Simulation summary

| formula | symmetry | system | method | remark | volume [Å³ per atom] | lab value |
|---|---|---|---|---|---|---|
| Ta3O2 | #39 | - | MACE-MPA-0 (machine-learned potential) | - | 14 | - |
| CSiO4 | F-43m | - | AM05 | - | 14 | - |
| Hg3NF3 | Pm-3m | - | PET-MAD-S 1.6 (machine-learned potential) | - | 16 | - |
| InNi2Ge | #225 | - | GGA-PBEsol | - | 14 | - |
| Al4Ba | #139 | biaxially strained by -1.5% in the (100) plane | PET-MAD-S 1.6 (machine-learned potential) | - | 23 | - |
| D023 zirconium trialuminide | #139 | biaxially strained by +4.5% in the (001) plane | EAM (force field) | doubtful: it relaxed to a cell whose proportions differ from the given one's by over 8% | 19 | unstrained ZrAl3 (I4/mmm): volume 17.34 Å³/atom (diffraction) |
| PdBeF6 | #148 | biaxially strained by -3.6% in the (0001) plane | SevenNet-l3i5 (machine-learned potential) | - | 10 | - |
| InGa2BN4 | #6 | - | GGA-PBEsol | - | 11 | - |
| V3SnIn2O8 | #9 | - | PBE+U | - | 13 | - |
| InSc2AlN4 | P-4m2 | - | MACE-MPA-0 (machine-learned potential) | - | 14 | - |
| magnesium metasilicate | #44 | input structure: Imm2 | rigid-ion Morse (force field) | - | 9 | MgSiO3 (Pbca): volume 10.41 Å³/atom (diffraction) |
| Fe4ZnCaO8 | #160 | ε_[1-100] = -3%, uniaxial | GGA-PBE | - | 11 | - |
| BaMnSb2 | I4/mmm | - | GGA-PBEsol | - | 29 | volume 31.22 Å³/atom (diffraction) |
| Cd2STe | #166 | - | LDA | - | 23 | - |
| NbTaZrTiS8 | #10 | - | PBE+D3(BJ) | - | 19 | - |
| GeSi6C | #6 | ε_[010] = +1.6%, uniaxial | MACE-MPA-0 (machine-learned potential) | - | 18 | - |